a collision-limit estimate on PBE0-D3(BJ) with Lindemann falloff run on gas-phase reaction RhF6 → RhF5 + F (remark: not checked against measurements) finished: log10 of an upper bound on the rate constant in s⁻¹ (300 °C, in 100 Pa of N2) = -0.8
r2SCAN+rVV10 run on amorphous SiC:H with a hydrogen content of 42 at.% (simulation cell Si₄₀C₄₄H₆₀), reaction Si-Si + H2O → Si-OH + H-Si of one molecule with one Si-Si bond, at one 2.39 Å bond picked for a low transition state, with the attacked Si bonded to 2 C and 2 Si, and the leaving Si to 1 H, 2 C and 1 Si at angles of 98°, 116° and 116° to the bond, before the molecule comes (remark: the glass is a bond-switching model) finished: Bader charge of the attacked Si = 1.65 e, Bader charge of the leaving Si = 2.00 e
GGA-PBEsol run on R3c-LiNbO₃, 180° wall on (11-20), Y-wall, c-plane biaxial strain +3% finished: wall width 2ξ of a tanh profile = 2.6 Å
r²SCAN run on O at the Σ3 (111)[1-10] symmetric tilt grain boundary in fcc Rh, substituting for Rh 1.9 Å from the boundary plane, one solute atom per 0.75 nm² (remark: this method missed its lab check; the solute relaxes over 1 Å off that site) finished: segregation energy from an interstitial site in bulk Rh (negative if bound) = 0.22 eV
PBE0-D3(BJ)//ωB97X-D3(BJ) run on gas-phase dissociative ionization e⁻ + AuMe3(PMe3) → AuMe2(PMe3) + CH3⁺ + 2 e⁻ (remark: not checked against measurements) finished: thermochemical threshold energy at 0 K = 12.40 eV
scalar-relativistic MP2 run on an isolated pair of neutral Mg and Fe atoms, lowest electronic state found, relative to the separate atoms (remark: not checked against measurements) finished: interaction energy (1.8 Å apart) = 2.204 eV, interaction energy (2 Å apart) = 0.788 eV, interaction energy (2.2 Å apart) = 0.094 eV, interaction energy (2.4 Å apart) = -0.207 eV
harmonic transition-state theory on r2SCAN+rVV10//rev-vdW-DF2 run on the reaction O2* → 2 O* on Al/Ni-terminated NiAl(110) (remark: the same calculation in rev-vdW-DF2 missed its lab check on barriers; it probably has a faster way to split; no saddle, as the path falls straight to the products; a reactant or product has no intact minimum) finished: log10 of the backward rate constant in s⁻¹ (300 °C, per site at unit coverages) = -29.0
r²SCAN run on amorphous 3:1:1 indium-gallium-zinc oxide, O atom (bonded to 1 In, 1 Ga and 2 Zn; 3.01 Å from the defect) at interstitial H (charge -1; as a hydroxyl; nearest metals Zn at 2.3 Å, Zn at 2.5 Å, In at 2.5 Å, In at 2.8 Å and Ga at 3.0 Å) (remark: not checked against measurements; a learned potential made the glass; metals trap two of the electrons, and in HSE06 such forms are almost never as stable as charge +1; includes a lasting rearrangement of the glass; without the cell's charged background, about 0.2 eV higher per unit of positive charge; with the core hole its sign may differ) finished: initial-state O 1s binding-energy shift (relative to its element's mean in the defect-free film) = 0.02 eV, initial-state O 1s binding-energy shift (relative to the same atom without the defect) = 0.01 eV
ωB97X-D3(BJ) run on gaseous VO(OiPr)2⁻, triplet, anion of: diisopropoxooxovanadium finished: zero-point energy = 5.388 eV
r2SCAN-D4//ωB97X-D3(BJ) run on gas-phase dissociative ionization e⁻ + Et2S → CH3CHSCH2CH3⁺ + H + 2 e⁻, parent molecule: diethyl sulfide (remark: not checked against measurements) finished: thermochemical threshold energy at 0 K = 10.05 eV
transition-state theory on optB88-vdW//r2SCAN+rVV10 (no better than guessing on published processes) run on bare Cu(111) vs. a-SiO₂ (4.1 OH/nm²), initial uptake of tetraisopropoxohafnium after the inhibitor (dimethylamino)trimethylsilane (100 Pa; a full layer wherever it stays), precursor supplied at 10 Pa (remark: r2SCAN+rVV10 missed its lab check on sticking probabilities; first steps on ideal surfaces, not a film's selectivity; one patch of a glass that a learned potential made; the slab has a lower form; this approach missed its lab check on selectivity; uptake on Cu(111) may be too high; uptake on SiO2 may be too high) finished: log10 of the uptake rate on Cu(111) over that on SiO2 (150 °C) = 12.5
detailed balance with unit sticking on RPBE//rev-vdW-DF2 run on SiH₃F adsorbed on the (131) surface of C54-phase TiSi₂ with mixed Si/Ti termination (lattice parameters a < b < c) (remark: the same calculation in rev-vdW-DF2 missed its lab check on binding energies) finished: log10 of the desorption rate constant in s⁻¹ (200 °C) = 10.3, log10 of the desorption rate constant in s⁻¹ (300 °C) = 11.4, log10 of the desorption rate constant in s⁻¹ (400 °C) = 12.1
RPBE//rev-vdW-DF2 run on Zr₅Al₄ [P6₃/mcm] finished: formation energy = -0.42 eV/atom [expt.: formation enthalpy = -468 kJ/mol (Knudsen effusion)]
scalar-relativistic r2SCAN run on free pair of neutral fluorine and thallium atoms, lowest electronic state found, positive when Tl carries the partial positive charge finished: dipole moment (0.25 Å apart) = -1.88 D, dipole moment (0.3 Å apart) = -3.15 D, dipole moment (0.35 Å apart) = -3.36 D, dipole moment (0.4 Å apart) = 1.21 D, dipole moment (0.45 Å apart) = 1.47 D, dipole moment (0.5 Å apart) = 2.08 D
PBEsol on HSE06 geometries run on HfO₂ on InGa₃Zn₂O₈ (both amorphous), O vacancy (charge +2; 4.1 Å into the amorphous InGa3Zn2O8 from the interface; nearest its centre are O at 2.3 Å, In at 2.3 Å and In at 2.4 Å) in a stack (remark: atoms' shifts narrowly missed their lab check; one small model of the interface; includes a wider rearrangement of the stack; atoms move off their sites) finished: initial-state O 1s binding-energy shift caused by the defect (one atom 2.3 Å from the defect's centre) = 1.09 eV, initial-state In 3d binding-energy shift caused by the defect (one atom 2.3 Å from the defect's centre) = 0.99 eV, initial-state In 3d binding-energy shift caused by the defect (one atom 2.4 Å from the defect's centre) = 0.50 eV, initial-state Ga 2p binding-energy shift caused by the defect (one atom 2.5 Å from the defect's centre) = 0.72 eV, initial-state O 1s binding-energy shift caused by the defect (one atom 2.5 Å from the defect's centre, the lower in value of 2 sorts there) = 0.25 eV, initial-state O 1s binding-energy shift caused by the defect (one atom 2.5 Å from the defect's centre, the higher in value of 2 sorts there) = 1.16 eV
ωB97M-V//r2SCAN+rVV10 run on a-HfO₂ slab with 6.7 surface OH per nm², H2 adsorbed on a full inhibitor layer of acetic acid (bound by AcOH + OH* → C2H3O2* + H2O; 6.7 per nm²), 1.19 nm² surface unit cell (remark: r2SCAN+rVV10 missed its lab check on layers' densities and losses; one patch of a glass that a learned potential made) finished: molecular adsorption energy (negative if bound) = -0.11 eV